Crystal & Space group & Case & Functional & Computed VBM–CBM gap [eV] & measured \\
\hline
CdZn2SeTe2 & I-4m2, tetragonal & - & HSE06@PBE & 1.67 & - \\
GaBAs2 & R3m & - & PBE0@PBE & 1.70 & - \\
TiCl2 (titanium dichloride) & Fm-3m, cubic & - & DFT (PBE) & 1.04 & - \\
Zr2N2S & P-3m1 & - & HSE06@PBE & 1.64 & Zr2N2S (P63/mmc): optical gap = 2.9 eV (film, nanostructure, 99 nm, ellipsometry) \\
rock-salt titanium carbide & - & at 6 GPa & AM05 & 0.00 & - \\
InAl3As4 & R3m & - & DFT-LDA & 0.94 & - \\
YAuO2 & P63/mmc, hexagonal & with the lattice vectors of ScAuO2 & GW (G₀W₀@PBE) & 2.66 & - \\
InAl2Sb3 & I-4m2 & - & SCAN & 1.02 & - \\